- cubic lanthanum oxide fluoride (F-43m, no. 216): HSE06@PBE calculated band gap 7.13 eV
- trigonal Hf₂NbO₆ (P-3m1, no. 164), -2.4% strain applied along the [0001] axis: GGA-PBEsol calculated band gap 0.00 eV
- monoclinic GaInN₈Y₆ (C2/m, no. 12), -1.6% strain applied along the [010] axis: LDA calculated band gap 0.71 eV
- sinoite (disilicon dinitride oxide), (001) plane strained biaxially by +1%: PBE0@PBE calculated band gap 7.00 eV
- trigonal CuLi₂N (P3m1, no. 156): GGA-PBEsol calculated band gap 0.00 eV
- rhombohedral Cd₂S₄SeZn₃ (R3m, no. 160), at 0.5 GPa: r²SCAN calculated band gap 1.76 eV
- orthorhombic CuS₃Ta (Pnma, no. 62), (001) plane strained biaxially by +2.4%, remaining dimensions unchanged: PBE0 calculated band gap 1.98 eV; vs measured: unstrained CuS3Ta (Pnma): band gap 1.24 eV (photoluminescence)
- tungsten(IV) sulfide, sheet, -1% in-plane biaxial strain: PBEsol+SOC calculated band gap 0.00 eV